{"formula": "spinel ZnSc2S4", "xc": "DFT-HSE06", "volume per atom [A^3/atom]": 20.7}
{"formula": "tetragonal LaCoGe", "sg": "P4/nmm", "xc": "DFT-PBE", "mass per unit volume [g/cm^3]": 7.18, "decomposition energy ΔEd (compound minus competing phases) [meV/atom]": -27, "cohesive energy [eV per atom]": 4.93, "total DOS at the Fermi energy [per eV per atom]": 0.53}
{"formula": "orthorhombic BaBiO2I", "sg": "Cmcm", "xc": "G0W0 with the Bethe-Salpeter equation (from r2SCAN)", "remark": "estimated for the indirect exciton, with the direct one at 4.05 eV", "calculated optical bandgap at the G0W0/BSE level [eV]": 3.80}
{"formula": "hexagonal LaRhTe", "sg": "P6_3mc", "xc": "r2SCANh", "net magnetic moment μ [μB/atom]": 0.00}
{"formula": "tetragonal thallium iodide (TlI)", "sg": "I4/m", "xc": "r2SCAN+rVV10", "volume per atom [A^3/atom]": 43.8, "measured": "TlI (Pm-3m): volume = 36.99 Å³/atom (diffraction)"}
{"formula": "Cs2Tl4SbF9", "sg": "P1", "xc": "r2SCAN+rVV10", "mass per unit volume [g/cm^3]": 6.78, "decomposition energy ΔEd (compound minus competing phases) [meV/atom]": 51, "cohesive energy [eV per atom]": 3.70}
{"formula": "CaCl2", "sg": "P-3m1", "xc": "r2SCAN+rVV10", "volume per atom [A^3/atom]": 27.6, "measured": "CaCl2 (Pnnm): volume = 28.09 Å³/atom (diffraction)"}
{"formula": "tetragonal lithium zinc thiophosphate (LiZnPS4)", "sg": "I-4", "xc": "r2SCAN+rVV10", "formation enthalpy [eV per atom]": -0.77}
{"formula": "Li3In2", "sg": "R-3m", "xc": "the RPA on formation and cohesion (on PBEsol's orbitals)", "atomisation energy per atom within the random phase approximation (RPA) [eV per atom]": 2.14}
{"formula": "α-RuP4", "sg": "P21/c", "xc": "DFT-PBE", "net magnetic moment μ [μB/atom]": 0.00}
{"formula": "tetragonal sodium scandium tetrafluoride (NaScF4)", "sg": "I4_1/a", "xc": "DFT-HSE06", "calculated direct gap Eg^dir [eV]": 8.68}
{"formula": "trigonal barium manganese niobate (Ba3MnNb2O9)", "sg": "P-3m1", "xc": "r2SCAN+U", "maximum on-site magnetic moment [Bohr magnetons]": 4.23, "spontaneous magnetization [T]": 0.00, "energy advantage of parallel spin alignment over the best alternative arrangement [meV per magnetic atom]": -4, "measured": "ordered moment = 4.91 μB (for Mn, 1.5 K, neutron powder diffraction), saturation moment per atom = 0.3267 μB (polycrystal, in a saturating field, 1.5 K, dc magnetization up to 35 T)"}
{"formula": "orthorhombic YNiSi2", "sg": "Cmcm", "xc": "DFT-r2SCAN", "volume per atom [A^3/atom]": 16.4}
{"formula": "CsCuSe4", "sg": "P21", "xc": "DD-r2SCANH with spin-orbit coupling", "calculated band-gap energy [eV]": 2.25}
{"formula": "trigonal Y3GaI3", "sg": "P-31m", "xc": "DFT-r2SCAN", "calculated band-gap energy [eV]": 0.00}
{"formula": "cubic Ag3CaMn4O12", "sg": "Im-3", "xc": "DFT-PBE", "maximum on-site magnetic moment [Bohr magnetons]": 2.26, "spontaneous magnetization [T]": 0.52, "magnitude of the spin polarization at the Fermi level [%]": 17, "energy advantage of parallel spin alignment over the best alternative arrangement [meV per magnetic atom]": 40}
{"formula": "LiCu2NbSe4", "sg": "I-4", "xc": "r2SCAN+rVV10", "volume per atom [A^3/atom]": 22.3}
{"formula": "LuGeCl7", "sg": "R-3", "xc": "HSEsol", "formation enthalpy [eV per atom]": -1.66}
{"formula": "tetragonal cesium silver bismuth chloride (Cs2AgBiCl6)", "sg": "P4/mmm", "xc": "HSEsol", "formation enthalpy [eV per atom]": -1.41}
{"formula": "monoclinic CsGaSe3", "sg": "P2_1/c", "xc": "DFT-PBE", "volume per atom [A^3/atom]": 35.8, "measured": "volume = 32.34 Å³/atom (diffraction)"}
{"formula": "monoclinic Au5BrCl4", "sg": "C2/m", "xc": "DFT-HSE06", "calculated band-gap energy [eV]": 2.72}
{"formula": "tetragonal LaZnAl3", "sg": "I4mm", "xc": "DFT-r2SCAN", "volume per atom [A^3/atom]": 20.3}
{"formula": "rhombohedral V4S3Cl2", "sg": "R3m", "xc": "DFT-r2SCAN", "net magnetic moment μ [μB/atom]": 0.00}
{"formula": "FeVO4", "sg": "I41md", "xc": "r2SCAN+U", "largest altermagnetic splitting between spin-up and spin-down bands [eV]": 0.62, "average AM spin splitting [eV]": 0.107, "energy of the lowest non-altermagnetic order relative to the lowest altermagnetic order [meV per magnetic atom]": 22.4}